First-principles data

[DFT (PBEsol)] TaTi₂Cr₄Mo (space group Pmmm, #47): volume = 13.5 Å³/atom
[hybrid DFT (HSE06)] AuAlTiSe₄ (space group I4̄, #82): volume = 25.8 Å³/atom
[DFT (r2SCAN)] NbWRuNi5 (space group Pmm2), -2% biaxial strain in the (001) plane: volume = 12.1 Å³/atom
[DFT (r2SCAN)] MnCoZn₄ (space group Immm, #71): volume = 13.3 Å³/atom
[hybrid DFT (HSE06)] CdHg₂ZnTe₄ (space group I4̄, #82), -0.8% (001) biaxial strain: volume = 33.4 Å³/atom
[PET-MAD-S 1.6 (machine-learned potential)] β-BaCu₂S₂, -1.5% strain applied along the [110] axis: volume = 18.9 Å³/atom; vs expt.: unstrained BaCu2S2 (Pnma): volume 19.67 Å³/atom (diffraction)
[MACE-MPA-0 (machine-learned potential)] CuSe (space group C2/m, #12): volume = 18.5 Å³/atom; vs expt.: CuSe (P63/mmc): volume 19.31 Å³/atom (diffraction)
[MS-PBEl] CrIr₅ (space group Cmmm, #65), uud state (remark: doubtful): volume = 13.6 Å³/atom
[r²SCAN+rVV10] Zn₂SnSiP₄ (space group I4̄, #82): volume = 20.5 Å³/atom
[DFT (PBEsol)] Mn2FeAs (space group F-43m), +3% biaxial strain in the (110) plane (remark: doubtful): volume = 11.6 Å³/atom
[DFT (PBEsol)] Ga₄Al₃Sb₂As₅ (space group Imm2, #44): volume = 24.4 Å³/atom
[DFT (PBEsol)] Cs2NaCoC6N6 (space group Fm-3m), +3.6% biaxial strain in the (001) plane: volume = 21.2 Å³/atom
[DFT (PBEsol)] Sn₆Ge₅Si (space group P3m1, #156), -2.4% (0001) biaxial strain: volume = 27.4 Å³/atom
[TM] Pb2ZrTiO6 (space group P4/mmm): volume = 13.4 Å³/atom
[PET-OMat-S (machine-learned potential)] Pd₂PtAl₂ (space group C2, #5): volume = 15.6 Å³/atom
[DFT (r2SCAN)] Rb₂AgRhF₆ (space group Fm3̄m, #225): volume = 16.3 Å³/atom
[rev-vdW-DF2] AuCl₃ (space group P2₁/c, #14): volume = 25.9 Å³/atom; vs expt.: volume 26.81 Å³/atom (diffraction)
[Stillinger-Weber (force field)] Cd₂Zn₈Se₃STe₆ (space group Pm, #6): volume = 26.6 Å³/atom
[DFT (r2SCAN)] Sb₄N₆S (space group Pnnm, #58): volume = 21.4 Å³/atom
[DFT (r2SCAN)] Sr4Al6O12Te (space group I-43m): volume = 18.0 Å³/atom
[hybrid DFT (HSE06)] K2SnAs2 (space group Ibam), +1.6% uniaxial strain along [010]: volume = 34.4 Å³/atom
[SevenNet-0 (machine-learned potential)] BaCu₃Si (space group P4/nmm, #129): volume = 19.4 Å³/atom
[PET-MAD-S 1.6 (machine-learned potential)] Cs₃RhCl₆ (space group R3̄, #148): volume = 34.1 Å³/atom
[DFT (PBEsol)] Cr₄RuIr₄ (space group Imm2, #44): volume = 12.8 Å³/atom